Computed values

We ran r2SCAN on intermetallic Sc₂Pb (P4/nmm) (lattice parameters set to Sc₂Sb values) and found that its density of states within about 0.2 eV of the Fermi level is 0.560 states/eV per atom.

We ran LDA on Cs₂Al₂Se₃S (Pm) and found that its formation energy is -1.2 eV per atom.

We ran r2SCAN on intermetallic ZnNi₅ (Cmmm) and found that its density of states within about 0.2 eV of the Fermi level is 0.948 states/eV per atom, its spin polarisation near the Fermi level is -61.16 % and its largest spin moment on one atom is 0.618 μB.

We ran vdW-DF2 on CsHS (P2₁/m) (remark: doubtful) and found that its hole mass (harmonic mean over directions) is 1.212 m_e.

When Fe3B (I-42m) (+3% biaxial strain in the (001) plane, other dimensions held) is calculated with PBEsol, the density of states within about 0.4 eV of the Fermi level is 0.869 states/eV per atom, the spin polarisation near the Fermi level is -3.37 %, the largest spin moment on one atom is 2.026 μB, the energy relative to the unstrained cell is 27.44 meV/atom and the mean in-plane stress, positive in tension is 15.08 GPa.

When intermetallic CrRh (Pmma) is calculated with r2SCAN, the volume is 13 Å³ per atom.

We ran r2SCAN on Sr₃Lu₄O₉ (strontium lutetium oxide) (R3) and found that its formation energy is -3.5 eV per atom.

We ran PBEsol on HgMgS₂ (mercury magnesium sulfide) (R3m) and found that its volume is 24 Å³ per atom.

We ran r2SCAN on SrMg₆As₂ (strontium magnesium arsenide) (P4/mmm) (at a pressure of 3 GPa) and found that its lattice constant a is 4.211 Å, its lattice constant c is 11.12 Å, its density is 3.229 g/cm³, its mean distance to the nearest neighbour is 2.826 Å and its mean distance from the Mg site to its first shell of neighbours is 3.008 Å.

When NbSn₂Se₄Te₂ (P3m1) is calculated with HSE06+D3(BJ), the density of states within about 0.2 eV of the Fermi level is 0.278 states/eV per atom.

When SmSF (P4/nmm) (at a pressure of 4 GPa) is calculated with r2SCAN+SOC, the density of states within about 0.2 eV of the Fermi level is 0.856 states/eV per atom, the largest spin moment on one atom is 4.937 μB and the largest orbital moment on one atom, in size is 0.472 μB.

When Ir₂CoPdSi₂ (iridium cobalt palladium silicide) (P3m1) (-1% equibiaxial strain in (0001)) is calculated with r2SCAN+rVV10, the calculated band gap is 0.0 eV.

We ran PBEsol on intermetallic TaVPt₄Ni₂ (C222) and found that its net magnetic moment is 0.0 μB per atom.

When Zr4AlN5 (R-3m) is calculated with SOGGA, the density of states within about 0.2 eV of the Fermi level is 0.238 states/eV per atom.

When CaSiF₆ (R3̄) is calculated with LDA (remark: doubtful), the hole mass (harmonic mean over directions) is 9.033 m_e.

When intermetallic Cr₃Ni (Cmmm) is calculated with PBEsol, the formation energy is 0.1 eV per atom.

We ran r2SCAN on intermetallic CoAg₃Cu₄ (Pmm2) and found that its net magnetic moment is 0.2 μB per atom.

When Na2Pt3O4 (Immm) (on the lattice of Na2Pd3O4) is calculated with HSE06, the calculated band gap is 1.6 eV.

When Cd₃SbBr₃ (Pm) is calculated with PBEsol, the calculated smallest direct gap is 0.561 eV.

When ZrFeSi (zirconium iron silicide) (P4/nmm) (lattice parameters set to LuFeSi values) is calculated with r2SCAN+rVV10, the density of states within about 0.2 eV of the Fermi level is 0.389 states/eV per atom.

We ran PBEsol on Au₂CuAlTe₄ (gold copper aluminum telluride) (C2) and found that its density of states within about 0.4 eV of the Fermi level is 0.530 states/eV per atom and its energy relative to the I-42m order is 5.205 meV/atom.

We ran PBEsol on NaBiSTe (R3m) and found that its static dielectric constant is 38.

When Ti2Al3Ru3 (R-3m) is calculated with AM05, the calculated band gap is 0.0 eV.

When BaNbP₂ (barium niobium phosphide) (R3̄m) is calculated with PBEsol, the bulk modulus is 90 GPa.

When intermetallic Cr₆SnPb (Pm3̄) is calculated with PBEsol+DMFT, the calculated band gap is 0.0 eV.

When tetragonal PbTiO₃ (P4mm) (sheared by +1.5% between the [110] and [001] axes) is calculated with TASK, the hole mass (harmonic mean over directions) is 0.627 m_e.

As measured, BiTaO4 (Pnna) has a volume of 13.72 Å³/atom (diffraction). We ran r2SCAN on BiTaO4 (P2/c) and found that its volume is 13 Å³ per atom.

When HfCo6Sn (P4/mmm) is calculated with PBEsol, the density is 10.91 g/cm³, the mean distance to the nearest neighbour is 2.590 Å, the lattice constant a is 3.684 Å, the lattice constant c is 7.299 Å and the mean distance from the Co site to its 12 nearest neighbours is 2.597 Å.

When Pb₂ZnO₂Cl₂ (C2/m) (+1.5% equibiaxial strain in (001)) is calculated with HSE06, the calculated band gap is 3.5 eV.

When InB2 (P6/mmm) is calculated with WC, the volume is 11 Å³ per atom.

When InGaSe3 (R3m) is calculated with rev-vdW-DF2, the formation energy is -0.4 eV per atom.

When Cs₂RbAsF₆ (Fm3̄m) (+1.2% equibiaxial strain in (110)) is calculated with HSE06, the density is 4.137 g/cm³, the mean distance to the nearest neighbour is 2.376 Å, the shortest distance from Rb to its first shell of neighbours is 2.697 Å, the longest distance from Rb to its first shell of neighbours is 2.741 Å and the strain normal to the (110) plane is -1.210 %.